r²SCAN run on AlGa5N2As4 (No. 156) finished: volume = 19 Å³/atom
r²SCAN run on SnMnCd (No. 129) (remark: not the ground state) finished: volume = 22 Å³/atom
rev-vdW-DF2 run on POCl3 (No. 31), at 1.5 GPa finished: volume = 24 Å³/atom
GGA-PBEsol run on A15 V3Si (Pm-3n), -0.5% uniaxial strain along [110] finished: volume = 13 Å³/atom; vs expt.: unstrained V3Si (Pm-3n): volume 13.24 Å³/atom (diffraction)
SCAN+rVV10 run on MoF3 (Pm-3m) finished: volume = 17 Å³/atom; vs expt.: volume 14.81 Å³/atom (diffraction)
PET-OMAD-S+D3(BJ) (machine-learned potential) run on C2ZnN2Se2 (C2/m), at 0.5 GPa finished: volume = 17 Å³/atom
r²SCAN run on CaLiBi (P4/nmm) finished: volume = 27 Å³/atom
r²SCAN run on Ir8Te5S7 (No. 1) finished: volume = 19 Å³/atom